First-principles data

When V2SiO4 [#51] is calculated with r2SCAN+U, the computed smallest direct band-gap energy Eg,dir is 1.98 eV. When SrHfB2O6 [#148] is calculated with r2SCAN, of the electrons alone, at long wavelengths, the n_max − n_min is 0.131 and the refractive index is 1.770. We ran r2SCAN+rVV10 on trigonal Mo2HfO8 [#163] and found that its net magnetic moment μ is 0.00 μB per atom. When NaAl(CN2)2 [Pnma] is calculated with r2SCAN+rVV10, the computed smallest direct band-gap energy Eg,dir is 4.22 eV. We ran DFT (r2SCAN) on V2Sc2Ag2CaSiO12 [#142] and found that its computed smallest direct band-gap energy Eg,dir is 2.41 eV. We ran DFT (r2SCAN) on Ga7Fe16Sc6As [#225] and found that its maximum magnetic moment on an individual atom is 2.89 μ_B, its saturation magnetization is 1.08 T, its abs(P(EF)) is 19 % and its FM stabilisation energy against the most favourable competing order is 8.3 meV per magnetic atom. In experiments on GdB3O6 (C2/c), the volume is 9.81 Å³/atom (diffraction). We ran DFT (r2SCAN) on GdB3O6 [#12] and found that its atomic volume is 11.7 Å³/atom. We ran anisotropic Eliashberg theory in PBEsol, with spin-orbit coupling on OsSb3 [#204] and found that its superconducting transition temperature from anisotropic Eliashberg theory including spin-orbit coupling is 7.5 K. We ran DFT (r2SCAN) on Al4Pt [#65] and found that its atomic volume is 16.8 Å³/atom. Experimentally, Sb2S3 (Pnma) has a smallest direct gap of 1.72 eV (single crystal, direct, optical absorption). Experimentally, Sb2S3 (orthorhombic) has a band gap of 1.7 eV (0 K, approximate). When Sb2S3 [#166] is calculated with hybrid DFT (HSE06), the computed smallest direct band-gap energy Eg,dir is 0.69 eV and the computed SOC-corrected band gap is 0.58 eV. When AlCr2B2 MAB phase is calculated with DFT-PBEsol, the computed bandgap energy is 0.00 eV. When BaPbGe [Pnma] is calculated with DFT (r2SCAN), the mass per unit volume is 6.69 g cm⁻³, the energy above the convex hull of competing phases is 54 meV/atom and the cohesive energy is 3.49 eV/atom.